When a nanosheet of CuO is calculated with PBE+D3, the work function is 4.83 eV.
When the (001) surface of rutile VO2 (P42/mnm) (4.2 Å film) is calculated with AM05, the density of states within about 0.2 eV of the Fermi level is 0.385 states/eV per atom, the spin polarisation near the Fermi level is 95.29 % and the largest spin moment on one atom is 0.570 μB.
When trigonal AlGaInAs₃ (P3m1) is calculated with SevenNet-0 (machine-learned potential), the volume is 25.6 Å³ per atom.
When the (110) surface of Fe2CoNi (P4/mmm) (4.1 Å film) is calculated with DFT (LDA), the density of states within about 0.2 eV of the Fermi level is 0.939 states/eV per atom, the spin polarisation near the Fermi level is -62.41 % and the largest spin moment on one atom is 2.811 μB.
When orthorhombic MoWNb₂ (Cmmm) is calculated with DFT-PBEsol, the density of states within about 0.2 eV of the Fermi level is 0.610 states/eV per atom, the mean Fermi velocity is 6.968 10⁵ m/s, the shear modulus (Hill average) is 89.14 GPa, the Young's modulus (Hill average) is 238.2 GPa, the Poisson's ratio (Hill average) is 0.336 and the longitudinal speed of sound in a polycrystal is 5.527 km/s.
When hexagonal Rh₃W(0001) surface (P6₃/mmc) (8.7 Å film) is calculated with DFT-PBEsol, the work function is 5.35 eV.
We ran DFT (LDA) on a nanosheet of rhombohedral BN (1 layer) and found that its calculated smallest direct gap is 4.616 eV. When BN (hexagonal (layered), P63/mmc) is measured, the smallest direct gap is 6.42 eV (film, 300 K, photocurrent excitation spectroscopy).
When orthorhombic PdCdO₂ (Pmna) is calculated with DFT-PBEsol (remark: without LO-TO splitting), the top optical phonon is 597 cm⁻¹.
We ran DFT-r2SCAN on the Si_P defect (site 4 of 5) in triclinic In₆P₅Sb (P1) (1 in 15) and found that its calculated widest gap near the Fermi level is 0.358 eV and its calculated gap between filled and empty levels is 0.000 eV. In experiments on In6P5Sb (alloy, F-43m), the band gap is 1.03 eV (film, 10 K, fit to optical absorption spectrum).
We ran DFT (LDA) on the As_Se defect in a sheet of Mo₂S₂SeTe (25% As) (remark: doubtful) and found that its work function is 5.16 eV.
We ran DFT-PBE on CaAl2Si2-type Cd₂BaAs₂ (P3̄m1) and found that its lattice constant a is 4.584 Å, its lattice constant c is 7.763 Å, its density is 6.019 g/cm³, its mean distance to the nearest neighbour is 2.887 Å and its shortest distance between two atoms is 2.773 Å. Experimentally, it has a = 4.516 Å (powder, Guinier X-ray diffraction).
When monoclinic TaCrN₂(010) surface (Cm) (6.2 Å film) is calculated with DFT (LDA) (remark: not the ground state), the net moment is 0.16 μB per atom.
When Hf2ZrSe6 (P-31m) is calculated with SevenNet-l3i5+D3(BJ) (machine-learned potential), the volume is 24.6 Å³ per atom.
When tetragonal ZnP₂(001) surface (P4₁2₁2) (18.4 Å film) is calculated with DFT-PBEsol, the ionization potential is 5.00 eV.
When rocksalt AgCl(001) surface (11.2 Å film) is calculated with DFT-PBE, the calculated band gap is 1.10 eV. In the lab, bulk AgCl (Fm-3m) shows a band gap of 3.2 eV (indirect).
When monoclinic MoWTe₄ (Cm) is calculated with DFT (LDA) (remark: doubtful: it includes the strain energy of another functional's geometry), the energy of formation is -0.17 eV per atom.
When monoclinic TiWZr₂Se₈ (P2/m) is calculated with rev-vdW-DF2, the volume is 22.6 Å³ per atom.
When a nanosheet of CdI2-type SnSe₂ (3 layers) is calculated with PBEsol+D3, the cleavage energy is 0.39 J/m².
We ran DFT-PBE on tetragonal SnSi₂(100) surface (I4̄m2) (6.2 Å film, hydrogen-capped) and found that its calculated smallest direct gap is 0.978 eV.
When In substituting for Sn (site 1 of 3) in Sn3Si5 (R3m) (1 in 12) is calculated with DFT-r2SCAN, the substitution energy is 0.44 eV.
We ran DFT-PBE on cubic GaAg₂Li(110) surface (Fm3̄m) (6.6 Å film) (remark: doubtful) and found that its density of states within about 0.2 eV of the Fermi level is 0.385 states/eV per atom.
We ran WC on B2 CsCl(110) surface (8.6 Å film) and found that its calculated band gap is 4.45 eV. Measurements on bulk CsCl (Pm-3m) find a band gap of 8.3 eV.
When InGaTe5 (I-4) is calculated with DFT-PBEsol (remark: doubtful), the mean electron mass is 0.18 electron masses.
We ran DFT-PBE on cubic Mo₂WTa(110) surface (Fm3̄m) (9.1 Å film) and found that its work function is 4.58 eV.